| Compound | Symmetry | System | Functional | Result | measured |
|---|---|---|---|---|---|
| ScPb2NbO6 | Pmm2 | - | SevenNet-0 (machine-learned potential) | lowest Γ-point phonon frequency excluding acoustic modes (imaginary reported as negative) -43.40 cm^-1 | - |
| MgHfO3 | Pm-3m | - | DFT (r2SCAN) | lowest Γ-point phonon frequency excluding acoustic modes (imaginary reported as negative) -262.2 cm^-1 | - |
| wurtzite boron nitride | - | under biaxial strain of +2% in the (0001) plane | DFT-LDA | lowest Γ-point phonon frequency excluding acoustic modes (imaginary reported as negative) 473.1 cm^-1; mean high-frequency relative permittivity 4.604 | unstrained BN (F-43m): electronic permittivity = 4.46 |
| rhombohedral cadmium metastannate (CdSnO3) | R32 | +3% (0001) biaxial strain, out-of-plane dimension fixed | MACE-MPA-0 (machine-learned potential) | lowest Γ-point phonon frequency excluding acoustic modes (imaginary reported as negative) 58.52 cm^-1 | - |